Calculated properties

Calculations on CsRbAgCuTe2 (P3m1) (1/1 superlattice) with HSE yield an atomic volume of 34.8 Å³ per atom.
Calculations on an atomically thin sheet of LaFI2 with HSE06+D3 yield a unit cell dimension a of 4.288 Å, a mean nearest-neighbour (NN) spacing of 2.900 Å and an out-of-plane distance between the outermost atoms of 4.440 Å.
Calculations on HfZrCSe (P-6m2) with HSE yield a calculated electronic band gap of 0.00 eV.
With PET-OMAD-S+D3(BJ) (machine-learned potential), we obtain for InBiTe2 (R-3m) a polycrystalline shear modulus in the Voigt-Reuss-Hill approximation of 17.76 GPa, a polycrystalline Young's modulus (Hill) of 46.88 GPa, an elastic stiffness coefficient c11 of 74.01 GPa, an elastic stiffness coefficient c12 of 25.08 GPa, an elastic stiffness coefficient c13 of 39.64 GPa and an elastic stiffness coefficient c33 of 43.39 GPa.
Calculations on wurtzite ZnS (P63mc) with HSE yield a harmonic average of the effective mass of holes over crystal directions of 0.441 mₑ, a polycrystalline shear modulus in the Voigt-Reuss-Hill approximation of 34.07 GPa, a polycrystalline Young's modulus (Hill) of 88.74 GPa, an elastic stiffness coefficient c11 of 122.7 GPa, an elastic stiffness coefficient c12 of 55.96 GPa and an elastic stiffness coefficient c13 of 43.12 GPa. In the lab, ZnS (P63mc) shows a hole mass of 0.49 m_e (in the basal plane, top), a shear modulus of 33.3 GPa (single crystal), a Young's modulus of 87.3 GPa (single crystal), a C11 of 131.2 GPa, a C12 of 59 GPa (single crystal, ultrasonic) and a C13 of 45 GPa (single crystal, ultrasonic).
Calculations on LuScH2Br4 (P-3m1) (2/2 superlattice) with vdW-DF-C09 (remark: doubtful: it includes the strain energy of another functional's geometry) yield a formation energy from the elements of -1.89 eV per atom.
With HSE12s, we obtain for AlB2-type YB2 an atomic volume of 12.0 Å³ per atom. Measurements on it find a volume of 12.12 Å³/atom (diffraction).
With r²SCAN, we obtain for HfSnTe4 (P3m1) (2/2 superlattice) a formation energy from the elements of -0.56 eV per atom.
With PET-OMAD-S (machine-learned potential), we obtain for LaAlSe2 (Pm) a θ_D from elastic constants of 265.0 K.
With GGA-PBEsol, we obtain for SrCaGe2O6 (P4/mmm) (1/1 superlattice) an atomic volume of 10.7 Å³ per atom.
With SevenNet-0 (machine-learned potential), we obtain for CoPb2 (I4/mcm) a polycrystalline shear modulus in the Voigt-Reuss-Hill approximation of 19.32 GPa, a polycrystalline Young's modulus (Hill) of 53.12 GPa, an elastic stiffness coefficient c11 of 96.55 GPa, an elastic stiffness coefficient c12 of 56.38 GPa, an elastic stiffness coefficient c13 of 55.96 GPa and an elastic stiffness coefficient c33 of 104.6 GPa.
Calculations on CuNiAlB2 (Cmmm) (1/1 superlattice) with LDA yield a near-Fermi-level density of states (DOS, window half-width ≈ 0.4 eV) of 0.294 states/eV per atom.
With r²SCAN, we obtain for Ta2Rh2CuAu (P4mm) (2 + 2 superlattice) a formation energy from the elements of -0.34 eV per atom.
Calculations on Rb2CaMgSb2 (P-4m2) with GGA-PBEsol yield a polycrystalline shear modulus in the Voigt-Reuss-Hill approximation of 11.97 GPa, a polycrystalline Young's modulus (Hill) of 30.22 GPa, an elastic stiffness coefficient c11 of 43.80 GPa, an elastic stiffness coefficient c12 of 9.36 GPa, an elastic stiffness coefficient c13 of 13.27 GPa and an elastic stiffness coefficient c33 of 32.02 GPa.
With r²SCAN, we obtain for NiPtCu6 (I4mm) (1/1 superlattice) a formation energy from the elements of -0.06 eV per atom.
Calculations on Tl2Ag2SeS (P4mm) (1/1 superlattice) with HSE yield a median energy of optical excitations of 4.099 eV.
With r²SCAN, we obtain for SrCoPdGa (P21/m) (2 + 2 superlattice) a magnetic moment of 0.39 Bohr magnetons per atom.
With WC, we obtain for HgCu2SbS4 (I-42m) a R(589 nm) of 36.33 %, an optical constant n at 589 nm of 3.313, an extinction coefficient at 589 nm of 1.487, an optical constant n at 193 nm of 1.873 and an extinction coefficient at 193 nm of 2.004.
Calculations on Zr4CuP (P4/mcc) with GGA-PBEsol yield a formation energy from the elements of -0.63 eV per atom.
Calculations on Ag2ScInS4 (I-4) (1/1 superlattice) with PET-MAD-S 1.6 (machine-learned potential) yield a polycrystalline shear modulus in the Voigt-Reuss-Hill approximation of 9.49 GPa, a polycrystalline Young's modulus (Hill) of 26.91 GPa, a maximum zone-centre phonon frequency ω_max of the modelled cell of 341.1 cm⁻¹, a Poisson's ratio (Voigt–Reuss–Hill average) of 0.417, a polycrystalline longitudinal sound velocity of 3.951 km/s and an isotropic aggregate V_S of 1.488 km/s.
With PET-OMat-S (machine-learned potential), we obtain for MnPd4Ni3 (I4/mmm) a compression modulus of 154 GPa.
Calculations on Ta (Im-3m) with LDA yield a near-Fermi-level density of states (DOS, window half-width ≈ 0.4 eV) of 1.304 states/eV per atom.
Calculations on MnNiSe2 (P-4m2) with r²SCAN+rVV10 yield a volumetric mass density of 6.162 g/cm^3, a mean nearest-neighbour (NN) spacing of 2.308 Å, a unit cell dimension a of 3.659 Å, a unit-cell parameter c of 5.467 Å and an average distance between Se and its 4 nearest neighbours of 2.308 Å.
Calculations on SnSeS (P3m1) (4/4 superlattice) with PET-MAD-S 1.6+D3(BJ) (machine-learned potential) yield an atomic volume of 24.4 Å³ per atom.